Simulation summary

Ga2IBr (space group C2/m) / r²SCAN+D3(BJ) / average volume per atom 34.3 Å3/atom
Sr2Zn4GeSi3 (space group P-4m2), +2% biaxial strain in the (001) plane / r²SCAN / average volume per atom 20.0 Å3/atom
Zr2InSe4 (space group P2/m) / r²SCAN / average volume per atom 28.6 Å3/atom
triclinic CaGe2O5 / r²SCAN / average volume per atom 11.4 Å3/atom; vs measured: volume 11.35 Å³/atom (diffraction)
ZrSi2O6 (space group C222), at 5 GPa / PET-OMat-S (machine-learned potential) / average volume per atom 16.6 Å3/atom
BaFePtO6 (space group P-31c), no spin / GGA-PBEsol / average volume per atom 13.9 Å3/atom
MgGeN2 (space group R-3m), -0.5% uniaxial strain along [1-100] / r²SCAN / average volume per atom 9.4 Å3/atom
V2Cr2C3 (space group C2/m) / r²SCAN / average volume per atom 9.7 Å3/atom
Pd2NiSn4 (space group C2/m) / GGA-PBEsol / average volume per atom 19.7 Å3/atom
V2GaGe (space group P6_3/mmc) / HSE06 / average volume per atom 15.4 Å3/atom
Pd4CdAg2 (space group Immm) / r²SCAN / average volume per atom 16.1 Å3/atom
V2RuNi3 (space group P4/mmm) / HSE06 / average volume per atom 11.7 Å3/atom
FePt3 (space group I4/mmm), +0.75% biaxial strain in the (001) plane / GGA-PBEsol / average volume per atom 14.4 Å3/atom; vs measured: unstrained FePt3 (Pm-3m): volume 14.42 Å³/atom (diffraction)
KLaSn2O6 (space group I-42m), -2% biaxial strain in the (001) plane / GGA-PBEsol / average volume per atom 12.9 Å3/atom
ZnGa2S2TeSe (space group P1), +0.8% uniaxial strain along [001] / GGA-PBEsol / average volume per atom 23.7 Å3/atom
C10H4N2S2 (space group P-1) / r²SCAN+D3(BJ) / average volume per atom 12.3 Å3/atom; vs measured: volume 12.78 Å³/atom (173 K, diffraction)